Computed values

According to r2SCAN meta-GGA, Ba3Sr2Ge3 (Ima2) has a √⟨v_F²⟩ of 2.87 10⁵ m/s.
According to PBEsol, harmonic, RuTe2 (Pa-3) (element: Te) has a PBEsol rms displacement of Te along one axis at 298 K of 0.061 Å.
According to GGA-PBEsol, the (0001) surface plane of SrLa₄Ti₄O₁₅ (P321, trigonal) has an ionization energy of 5.4 eV.
At the r2SCAN meta-GGA level, Li₄Pd₂SiAs (P4̄m2, tetragonal) shows a net magnetization of 0.0 μB/atom.
At the HSE06 hybrid DFT level, Sr₂NbN₃ (Cmc2₁, orthorhombic) shows a calculated Eg^dir of 3.55 eV.
According to r2SCAN+rVV10, MoO₃ (Cc, monoclinic) has a V/N of 17 Å³/atom. As measured, MoO3 (Pnma) has a volume of 12.69 Å³/atom (diffraction).
At the r2SCAN+rVV10 level, CaSiH (R3̄m, rhombohedral) shows a theoretical density of 2.23 g/cc, a cohesive energy per atom of 3.66 eV atom⁻¹ and a total density of states (TDOS) at EF of 0.157 per eV per atom.
At the r2SCAN meta-GGA level, VNi₄P₁₆ (C2/c, monoclinic) shows a formation energy of -0.3 eV atom⁻¹.
At the r2SCAN meta-GGA level, NaScAs₂O₇ (C2, monoclinic) shows a V/N of 13 Å³/atom.
According to r2SCAN meta-GGA, Ni₂AlSi (P2₁, monoclinic) has a formation energy of -0.6 eV atom⁻¹.
At the r2SCAN+rVV10 level, GeSiAs₂Se₂ (Pnna, orthorhombic) shows a theoretical density of 4.50 g/cc, an E_compound − E_competing phases of 22 meV atom⁻¹ and a cohesive energy per atom of 3.66 eV atom⁻¹.
According to r2SCAN meta-GGA, PdGeO3 (Pmma) has a net magnetization of 0.0 μB/atom.